[mBJ] K3Sb2Cl9 (space group P321), +3% biaxial strain in the (0001) plane: mean electron mass = 1.08 m_e
[DFT (PBE)] ScInGa2O6 (space group R3): mean electron mass = 0.29 m_e
[DFT (PBE)] CaMg4Mn (space group P-6m2): density = 2.166 g/cm³, lattice constant a = 5.890 Å, lattice constant c = 9.809 Å, mean distance from the Mn site to its 16 nearest neighbours = 3.496 Å
[DFT (PBEsol)] ruthenium monosilicide (space group P63/mmc), B4-type starting model: energy of formation = 0.00 eV/atom; vs experiment: RuSi (phase not stated): formation enthalpy = -67 kJ/mol, or -0.347 eV/atom (298 K)
[GFN1-xTB (tight binding)] GeSi2 (space group P-3m1): volume = 22.8 Å³/atom
[EAM (force field)] Ni3Fe (space group R-3m), +2% biaxial strain in the (0001) plane: volume = 11.4 Å³/atom; vs experiment: unstrained Ni3Fe (Pm-3m): volume = 11.14 Å³/atom (diffraction)
[PET-OMat-S (machine-learned potential)] Ge7C (space group P3m1): shear modulus (Hill average) = 43.48 GPa, Young's modulus (Hill average) = 107.0 GPa, elastic constant C11 = 120.8 GPa, elastic constant C12 = 44.80 GPa, elastic constant C13 = 25.11 GPa, elastic constant C33 = 164.1 GPa
[TASK] Rb2CuSbCl6 (space group P-3m1): computed band gap = 2.37 eV
[DFT-LDA] 1T-TiSSe: volume = 18.5 Å³/atom
[PBE+U] Sr2LuVO6 (space group Fm-3m): volume = 13.3 Å³/atom
[SevenNet-0 (machine-learned potential)] ZnZr2 (space group I4/mmm) (remark: without LO-TO splitting): top optical phonon = 152 cm-1
[r2SCAN meta-GGA] Ni2Cu5 (space group R-3m), +2.4% biaxial strain parallel to (0001), zero out-of-plane strain: density of states within about 0.2 eV of the Fermi level = 0.535 states/eV per atom
[r2SCAN meta-GGA] La2TaNbO8 (space group P2), constrained to the Lu2TaNbO8 lattice: mean distance to the nearest neighbour = 1.949 Å, mean distance from the La site to its 8 nearest neighbours = 2.365 Å
[PBE+U] Mg2ZrTiO6 (space group I4/m): mean electron mass = 0.35 m_e
[PET-MAD-S 1.6 (machine-learned potential)] OsRuAs4 (space group P2/m), uniaxial [001] strain of +1.5%, laterally clamped: lowest optical phonon at the zone centre (negative if imaginary) = 131.8 cm⁻¹
[WC] Nb4MnC2S4 (space group P2/m): net moment = 0.17 μB/atom
[EAM (force field)] ZrTi5 (space group P-6m2), under 20 GPa pressure: volume = 16.2 Å³/atom
[r2SCAN meta-GGA] HfGe2Si3N8 (space group C2), biaxial ε∥ = -3%, (001) plane: computed smallest direct gap = 2.239 eV
[DFT (PBE)] InGa3N4 (space group Pm): lattice constant a = 5.384 Å, lattice constant b = 3.301 Å, lattice constant c = 5.754 Å, density = 6.172 g/cm³, mean distance to the nearest neighbour = 1.985 Å, β of the conventional cell = 90.09 °
[DFT (PBE)] cadmium metastannate (space group Cm): energy of formation = -1.30 eV/atom
[DFT (PBEsol)] HfZr2N3 (space group P-6m2), -0.5% biaxial strain in the (0001) plane: volume = 11.5 Å³/atom
[HSEsol] InGaAl3As5 (space group R3m), biaxial ε∥ = +1.5%, (0001) plane: computed band gap = 0.94 eV
[LAK] ZrAgTeSe (space group R3m), at 8 GPa: computed band gap = 0.00 eV
[r2SCAN meta-GGA] LuPb2VO6 (space group P4/mmm): energy of formation = -2.18 eV/atom
[DFT (PBEsol)] MnFe2Pd4Ni5 (space group Pmm2), biaxial ε∥ = -2%, (001) plane: longest distance from Ni to its first shell of neighbours = 2.698 Å, strain normal to the (001) plane = 2.285 %
[PBE+D3(BJ)] AgKBr2 (space group P4/mmm): energy of formation = -1.11 eV/atom
[PBE0@PBE] CdZn2S3 (space group I-4m2): computed smallest direct gap = 3.282 eV
[PET-OMAD-S (machine-learned potential)] Li2TaNbO6 (space group R3), biaxial ε∥ = +1.2%, (0001) plane: volume = 10.7 Å³/atom
[PBE+D3(BJ)] γ-silicon nitride (space group Fd-3m), +1.6% biaxial strain parallel to (001), zero out-of-plane strain: computed smallest direct gap = 3.107 eV; vs experiment: unstrained Si3N4 (c (cubic), Fd-3m): band gap = 4.8 eV
[SCAN] W4S5Se3 (space group Pm), +3% biaxial strain in the (001) plane: computed band gap = 0.54 eV
[r2SCAN meta-GGA] GaAl2As2Sb (space group P3m1): volume = 25.0 Å³/atom
[DFT (PBEsol)] MoNiSi2 (space group P4/mmm): volume = 12.4 Å³/atom